Computed values

According to r²SCAN+rVV10, cubic AlPt3 [Pm-3m] has a formation energy of -0.71 eV atom⁻¹. Measurements on AlPt3 (P4/mbm) find a formation enthalpy of -280 kJ/mol, or -0.7255 eV/atom (quoted from the de Boer 1988 and Pretorius 1991 compilations).
At the Boltzmann equation in r²SCAN level, Th2N2S [P-3m1] (temperature: 300) shows an average κ_L (r2SCAN, 300 K) of 17.1 W/m·K.
According to DFT-PBEsol, Pd4Cu3Zn [Im-3m] has a density of 10.78 g cm⁻³ and a density of states at the Fermi level of 0.24 per eV per atom. Measurements on Pd4Cu3Zn (bortnikovite, tetragonal, P4/mmm) find a density of 11.16 g/cm³ (calculated from X-ray cell, natural mineral).
At the r²SCAN+D4 level, HgMoO4 [I41/amd] shows a total magnetic moment per atom of 0.00 μB/atom.
According to r²SCAN+rVV10, averaged at 300 K, monoclinic Bi2Au2CuK3 [C2/m] has a mean hole effective mass m_h* of 0.51 m₀.
At the DFT (r2SCAN) level, Ca4PH3I2 [R-3m] shows a V/N of 22.0 A^3/atom.
At the the Bethe-Salpeter equation (on r²SCAN's bands, from G0W0's gap) level, cubic K2TiBr6 (potassium hexabromotitanate) [Fm-3m] (gap: G0W0) shows a calculated energy of the lowest optically active exciton (with E_g from G0W0) of 2.69 eV.
According to DFT (r2SCAN), trigonal Ca4AsCl5 [P-3m1] has a total magnetic moment per atom of 0.00 μB/atom.
According to hybrid DFT (HSE06), trigonal CdSiTeO6 [P312] has a calculated energy gap of 4.43 eV.
At the hybrid DFT (HSE06) level, monoclinic Sn4Ga2Sr [Pm] shows a formation energy of -0.24 eV atom⁻¹.
At the time-dependent LDA level, CsSi2P3 [P-4m2] shows a position of the main maximum of −Im(1/ε) in TD-DFT of 19.3 eV.
At the DFT (r2SCAN) level, monoclinic Ca2SbO6H3 [Cm] shows a total magnetic moment per atom of 0.00 μB/atom.
According to r²SCAN+rVV10, tetragonal Cu2TlTe2 [I4/mmm] has a minimum plasma frequency over polarization directions of 1.93 eV, a solar absorptance of a flat surface of 57 %, a LSPR quality factor −ε′/ε″ (λ = 633 nm) of 0.00, a reflectance at 633 nm of 28 %, a light transmittance τ_v of a layer of thickness 10 nm under daylight illumination of 44 % and a polarization contrast in reflectance at 633 nm of 19 points.
According to r²SCAN+rVV10, trigonal Nb4AsPTe4 [P-3m1] has a V/N of 23.4 A^3/atom.
According to DFT (r2SCAN), 3R-Lu2CCl2 has an optical dielectric constant of 6.50.
At the DFT (r2SCAN) level, Rb2Ca2W3O12 [P212121] shows a total (electronic + ionic) dielectric constant of 6.8.
According to r²SCAN+U, Li3CrO3F [Pm-3m] (remark: the magnetic order is undecided) has a maximum magnetic moment on an individual atom of 1.84 μB, a spontaneous magnetization of 0.00 T, a magnitude of the spin polarisation P at the Fermi energy of 0.0 % and an energy change from FM to the most stable non-FM ordering of -4 meV per magnetic atom.
At the r²SCAN+rVV10 level, beta-gallium(III) selenide [Cc] shows a total magnetic moment per atom of 0.00 μB/atom.
According to DFT (r2SCAN), rhombohedral TiZrC2 [R-3m] has a total magnetic moment per atom of 0.00 μB/atom.
At the DFT (r2SCAN) level, hexagonal Pt4EuB [P6/mmm] shows a formation energy of -0.76 eV atom⁻¹.
At the hybrid DFT (HSE06) level, tetragonal ZnBa2F6 [I4/mmm] shows a V/N of 15.4 A^3/atom.
According to r²SCAN+rVV10, orthorhombic PtCaP [Pmc21] has a total magnetic moment per atom of 0.00 μB/atom.
According to DFT (r2SCAN), AlMoB MAB phase has a formation energy of -0.48 eV atom⁻¹. Experiment gives AlMoB (Cmcm) a formation enthalpy of -132 kJ/mol (layered orthorhombic AlMoB, ceramic, 298 K, thermal analysis and calorimetry with literature data for MoB and Al).
According to PBE linear response, mean field, Co3AuN [Pm-3m] (transition: Curie) has a linear-response mean-field estimate of the Curie point of 819 K.